Calculated properties

With PET-OMat-S (machine-learned potential), we obtain for orthorhombic MgPb₂S₂Se (No. 44) (-4.5% equibiaxial strain in (001)) a volume of 23.8 Å³ per atom.
Calculations on rock-salt hafnium(III) nitride (No. 225) (at a pressure of 8 GPa) with DFT (PBEsol) yield a volume of 11.1 Å³ per atom. In the lab, HfN (Fm-3m) at ambient pressure shows a volume of 11.53 Å³/atom (diffraction).
Calculations on HgZnO2 (Cmmm) (+3.6% uniaxial strain along [100]) with DFT (PBE) yield a volume of 16.1 Å³ per atom.
With PBE+D3(BJ), we obtain for Hf2SSe3 (P-3m1) (P-3m1 order with 12% unlike pairs) a volume of 23.5 Å³ per atom.
With DFT (PBEsol), we obtain for monoclinic In₃Al₂As₅ (No. 8) (+0.75% equibiaxial strain in (001)) a volume of 26.1 Å³ per atom.
With WC, we obtain for HfTiSi2O8 (I-4m2) a volume of 10.2 Å³ per atom.
With PBE+U, we obtain for orthorhombic CaCoB₃O₇ (No. 67) a volume of 8.7 Å³ per atom.
Calculations on WMoAs2I2 (P-6m2) with rev-vdW-DF2 yield a volume of 21.7 Å³ per atom.
With revPBE+D3, we obtain for trigonal Sr₂CaO₃ (No. 164) (-2.4% equibiaxial strain in (0001)) a volume of 15.6 Å³ per atom.
Calculations on cubic platinum ditelluride (No. 205) with DFT (PBEsol) yield a volume of 24.4 Å³ per atom. Experimentally, PtTe2 (P-3m1) has a volume of 24.43 Å³/atom (diffraction).
With DFT (r2SCAN), we obtain for tetragonal PbHgSSe (No. 123) a volume of 25.1 Å³ per atom.
With DFT (PBE), we obtain for trigonal NiAs₂O₆ (No. 162) (+2% equibiaxial strain in (0001)) a volume of 10.4 Å³ per atom.
Calculations on tetragonal Cu₆InSn (No. 123) (-1% equibiaxial strain in (001)) with PBE+D3(BJ) yield a volume of 13.9 Å³ per atom.
Calculations on tetragonal RbMgBi (No. 129) with DFT (r2SCAN) yield a volume of 36.0 Å³ per atom.
With DFT (PBE), we obtain for α-titanium (No. 194) a volume of 17.4 Å³ per atom. When it is measured, the volume is 17.64 Å³/atom (diffraction).
Calculations on HfVO4 (R-3m) with CHGNet 0.3.0 (machine-learned potential) yield a volume of 10.1 Å³ per atom.
Calculations on alpha-caesium chloride (No. 221) (-0.75% equibiaxial strain in (111)) with PET-MAD-S 1.6 (machine-learned potential) yield a volume of 35.0 Å³ per atom. Experiment gives unstrained CsCl (Pm-3m) a volume of 34.84 Å³/atom (diffraction).
With DFT (PBEsol), we obtain for NaCrO2 (C2/m) (-1.5% biaxial strain in the (001) plane) a volume of 9.8 Å³ per atom.
Calculations on monoclinic Hf₃Ti₄N₇ (No. 12) with DFT (PBEsol) yield a volume of 10.3 Å³ per atom.
With DFT (LDA), we obtain for tetragonal HfSnO₄ (No. 123) a volume of 10.7 Å³ per atom.
With PBE+D3(BJ), we obtain for laitakarite (Bi₄Se₃) (-0.8% equibiaxial strain in (0001)) a volume of 29.6 Å³ per atom. In experiments on unstrained Bi4Se3 (R-3m), the volume is 30.08 Å³/atom (diffraction).
Calculations on hexagonal Ru₆Ge₂Si (No. 174) with PET-OMat-S (machine-learned potential) yield a volume of 14.3 Å³ per atom.
Calculations on hexagonal BaTiS3 (P63/mmc) (at 4.5 GPa) with SevenNet-0 (machine-learned potential) yield a volume of 21.6 Å³ per atom. In experiments on BaTiS3 (P63/mmc) at ambient pressure, the volume is 22.92 Å³/atom (diffraction).
Calculations on tetragonal manganese distannide (No. 140) (-1% uniaxial deformation along [100]) with PET-OMat-S (machine-learned potential) yield a volume of 19.2 Å³ per atom. When unstrained MnSn2 (I4/mcm) is measured, the volume is 20.13 Å³/atom (diffraction).
Calculations on CoCO3 (R-3c) with SevenNet-l3i5 (machine-learned potential) yield a volume of 9.7 Å³ per atom. Measurements on it find a volume of 9.37 Å³/atom (diffraction).
Calculations on cubic CsPbCl3 (Pm-3m) with DFT (PBEsol) yield a volume of 35.3 Å³ per atom. In the lab, CsPbCl3 (Pm-3m) shows a volume of 35.22 Å³/atom (diffraction).
With DFT (PBEsol), we obtain for B8 magnesium telluride a volume of 25.8 Å³ per atom. Experiment gives MgTe (P63mc) a volume of 32.42 Å³/atom (diffraction).
With DFT (LDA), we obtain for cubic Pd₂AuIn (No. 225) a volume of 15.9 Å³ per atom.
With MACE-MPA-0 (machine-learned potential), we obtain for Fe2PtNi9 (P4/mmm) (+3% biaxial strain in the (001) plane) a volume of 11.8 Å³ per atom.
With DFT (r2SCAN), we obtain for hcp palladium a volume of 15.1 Å³ per atom. As measured, Pd (Fm-3m) has a volume of 14.75 Å³/atom (diffraction).
With PET-OMat-S (machine-learned potential), we obtain for GaAl2N3 (C222) (+1% biaxial strain in the (100) plane) a volume of 11.1 Å³ per atom.
With revPBE+D3(BJ), we obtain for monoclinic In₂GaSb₂Bi (No. 8) a volume of 33.5 Å³ per atom.